Calculated properties

We ran HSE06 on an As-on-Te substitution (As_Te) (6-fold site) in Rb2SnTe5 in Fmmm, #69 (1-in-20 replacement) and found that its calculated widest band gap in the vicinity of the Fermi level is 0.768 eV, its calculated HOMO-LUMO gap is 0.768 eV, its total spin magnetic moment of the cell is 1 Bohr magnetons and its largest single-site spin moment (m_max) is 0.357 Bohr magnetons.
We ran r2SCAN on Pb substituting for Li (6-fold site) in Cs2Li3At5 in C2/m (1 in 9) and found that its calculated widest band gap in the vicinity of the Fermi level is 2.256 eV and its calculated HOMO-LUMO gap is 1.144 eV.
We ran HSE06 on GdPS in Pnma, #62 and found that its calculated widest band gap in the vicinity of the Fermi level is 0.713 eV, its calculated HOMO-LUMO gap is 0.713 eV and its largest single-site spin moment (m_max) is 7.032 Bohr magnetons.
We ran r2SCAN on an In-on-Ge substitution (In_Ge) in Ag2GeSSe2 in Cmc2_1, #36 (1-in-6 replacement) and found that its calculated widest band gap in the vicinity of the Fermi level is 0.489 eV and its calculated HOMO-LUMO gap is 0.000 eV.
When lithium permanganate (LiMnO4) in Cmcm, #63 is calculated with rSCAN, the calculated widest band gap in the vicinity of the Fermi level is 1.626 eV and the calculated HOMO-LUMO gap is 1.626 eV.
We ran DD-RSH-CAM on 2H delafossite silver aluminum oxide and found that its calculated widest band gap in the vicinity of the Fermi level is 3.629 eV and its calculated HOMO-LUMO gap is 3.629 eV. Experimentally, AgAlO2 (Pna21) has a band gap of 2.83 eV.
When stannite Cu2CdSnTe4 is calculated with HSE06 (remark: doubtful), the calculated widest band gap in the vicinity of the Fermi level is 0.685 eV.
We ran HSE06+D3 on RbVOBr4 in C2, #5 (remark: doubtful: it relaxed to a cell whose proportions differ from the given one's by over 8%) and found that its calculated widest band gap in the vicinity of the Fermi level is 1.953 eV and its calculated HOMO-LUMO gap is 1.953 eV.
When Mo substituting for Ag in chalcopyrite AgInS2 in I-42d (1 in 8) is calculated with mTASK, the calculated widest band gap in the vicinity of the Fermi level is 0.677 eV and the calculated HOMO-LUMO gap is 0.000 eV. Experiment gives undoped AgInS2 (chalcopyrite, I-42d) a band gap of 1.9 eV (298 K, low-temperature form).
When a neutral S vacancy (V_S) (site 1 of 2) in AuSbS2 in P-1, #2 (32-site supercell) is calculated with rVV10, the calculated widest band gap in the vicinity of the Fermi level is 0.661 eV and the calculated HOMO-LUMO gap is 0.661 eV.
When a neutral Sb-on-In antisite defect (Sb_In) (site 4 of 6) in In6Al2P7Sb in R3m, #160 (48-site supercell) is calculated with HSE06, the calculated widest band gap in the vicinity of the Fermi level is 0.607 eV and the calculated HOMO-LUMO gap is 0.607 eV.
When Ir substituting for Rh in CaAgRhH6 in F-43m (1 in 4) is calculated with r2SCAN, the calculated widest band gap in the vicinity of the Fermi level is 2.484 eV and the calculated HOMO-LUMO gap is 2.484 eV.
We ran PBEsol0 on AlN in F-43m and found that its calculated widest band gap in the vicinity of the Fermi level is 5.191 eV and its calculated HOMO-LUMO gap is 5.191 eV. Experiment gives it a band gap of 5.34 eV (zincblende).
When a neutral Te vacancy (V_Te) (site 6 of 8) in SnGeTe2 in Cm, #8 (48-site supercell) is calculated with HSE06, the calculated widest band gap in the vicinity of the Fermi level is 0.241 eV and the calculated HOMO-LUMO gap is 0.241 eV.
We ran HSE06 on a Cr-on-Pb substitution (Cr_Pb) (6-fold site) in minium (lead tetroxide) (1-in-12 replacement) (remark: doubtful) and found that its calculated widest band gap in the vicinity of the Fermi level is 1.578 eV. As measured, undoped Pb3O4 (P42/mbc) has a band gap of 2.1 eV (diffuse reflectance spectroscopy).
When a neutral N vacancy (V_N) (site 2 of 8) in In3Ga3Al2N8 in Pm, #6 (32-site supercell) is calculated with HSE06, the calculated widest band gap in the vicinity of the Fermi level is 2.090 eV and the calculated HOMO-LUMO gap is 0.000 eV.
When a Pt-on-Ge substitution (Pt_Ge) in strontium orthogermanate (Sr2GeO4) in P2_1/c, #14 (1-in-4 replacement) is calculated with HISS (remark: doubtful), the calculated widest band gap in the vicinity of the Fermi level is 2.468 eV.
When Ga4PAs3 in Pm is calculated with GW (G0W0 from PBEsol), the calculated widest band gap in the vicinity of the Fermi level is 1.570 eV and the calculated HOMO-LUMO gap is 1.570 eV. When Ga4PAs3 (alloy, F-43m) is measured, the band gap is 1.72 eV (film, photoluminescence).
When RaSr2S3 in P-3m1, #164 is calculated with DSH, the calculated widest band gap in the vicinity of the Fermi level is 4.122 eV and the calculated HOMO-LUMO gap is 4.122 eV.
When tantalum(V) oxide (Ta2O5) in Pmmn, #59 is calculated with HSE06, the calculated widest band gap in the vicinity of the Fermi level is 3.848 eV and the calculated HOMO-LUMO gap is 3.848 eV. As measured, Ta2O5 (phase not stated) has a band gap of 4.0 eV (n-type).
We ran HSE06 on Si substituting for N (site 4 of 5) in RbCN5O2 in P1 (1 in 20) and found that its calculated widest band gap in the vicinity of the Fermi level is 2.084 eV, its calculated HOMO-LUMO gap is 2.084 eV, its total spin magnetic moment of the cell is 1 Bohr magnetons and its largest single-site spin moment (m_max) is 0.665 Bohr magnetons.
We ran HSE06 on a neutral Se vacancy (V_Se) in CsGaSe2 in C2/c, #15 (32-site supercell) and found that its calculated widest band gap in the vicinity of the Fermi level is 2.741 eV and its calculated HOMO-LUMO gap is 2.741 eV.
We ran r2SCAN on a Ti-on-Sc substitution (Ti_Sc) in RbScO2 in I-42d, #122 (1-in-8 replacement) and found that its calculated widest band gap in the vicinity of the Fermi level is 3.510 eV and its calculated HOMO-LUMO gap is 0.575 eV.
When Te3Se8IO3 in P1, #1 (middle dopant pair) is calculated with PBE0, the calculated widest band gap in the vicinity of the Fermi level is 2.313 eV and the calculated HOMO-LUMO gap is 2.313 eV.